| formula | symmetry | case | lab value | functional | mean atomic volume [A^3/atom] |
|---|---|---|---|---|---|
| gamma-MoC | P-6m2 | - | - | r2SCAN | 10 |
| Cs4RbKSb2 | P-62m | - | - | r2SCAN | 52 |
| Cd1 Hg2 S2 Se1 | #160 | - | - | GAM | 29 |
| F1 H1 I2 K1 V1 | #47 | - | - | PBEsol | 24 |
| vanadium tetraphosphide | #15 | biaxially strained by +1% in the (100) plane | - | r2SCAN | 16 |
| As5 B6 N1 | #25 | - | - | PBEsol | 12 |
| ScLuO3 | R-3c | - | - | SevenNet-l3i5+D3(BJ) (machine-learned potential) | 13 |
| Ag3LaGa2O6 | C2/m | -1% uniaxial strain along [100] | - | PBEsol | 14 |
| halite (sodium chloride) | - | biaxially strained by +2.25% in the (110) plane | unstrained NaCl (Fm-3m): volume = 21.99 Å³/atom (293 K, diffraction) | r2SCAN | 22 |
| Pb5Hf3Ti2O15 | R3m | - | - | SevenNet-0+D3(BJ) (machine-learned potential) | 14 |
| Mn4 Mo5 Nb1 | #123 | - | - | PET-OMat-S (machine-learned potential) | 14 |
| TaV2Mo3 | I4/mmm | - | - | r2SCAN | 15 |